r2SCAN+rVV10 predicts that Cu6ZrSi2 (space group P4/mmm, no. 123) has a ΔEf of -0.26 eV/atom.

r2SCAN gives Al4Hf2C5 (space group P63mc, no. 186) a ΔEf of -0.52 eV/atom.

r2SCAN gives ReTiSi (space group P-62m, no. 189) a ΔEf of -0.79 eV/atom.

Experimentally, Al2Zr3 (tetragonal Al2Zr3 type (tP20), P42/mnm) has a formation enthalpy of -245 kJ/mol, or -0.5079 eV/atom (298 K, solution calorimetry in liquid Al). r2SCAN predicts that Al2Zr3 (space group P4/mbm, no. 127) has a ΔEf of -0.44 eV/atom.

Measurements on Ga2Ru (Fddd) find a formation enthalpy of -123 kJ/mol (give or take 0.017, by direct synthesis calorimetry). r2SCAN+rVV10 predicts that Ga2Ru (space group Fm-3m, no. 225) has a ΔEf of -0.13 eV/atom.

r2SCAN predicts that Bi2YO4Cl (space group P4/mmm, no. 123) has a ΔEf of -2.23 eV/atom.

r2SCAN gives SnCdCu2SeS3 (space group Cm, no. 8) a ΔEf of -0.51 eV/atom.

Experiment gives DyH2 (Fm-3m) a formation enthalpy of -52.7 kcal/mol, or -0.762 eV/atom (from dissociation pressures). r2SCAN gives cubic DyH2 a ΔEf of -0.81 eV/atom.

r2SCAN gives Ga3ZnNd (space group I4mm, no. 107) a ΔEf of -0.54 eV/atom.

r2SCAN gives Al3Ni4Si (space group Im-3m, no. 229) a ΔEf of -0.61 eV/atom.

r2SCAN+rVV10 predicts that In3Ba2Li (space group Cm, no. 8) has a ΔEf of -0.53 eV/atom.

r2SCAN+U gives V2In2O7 (space group C2/m, no. 12) a ΔEf of -2.20 eV/atom.